DFT results

beta-cristobalite SiO2 in I-42d
functional: r²SCAN
atomic volume: 15.0 A^3/atom
experimental value: SiO2 (P3221): volume = 12.55 Å³/atom (diffraction)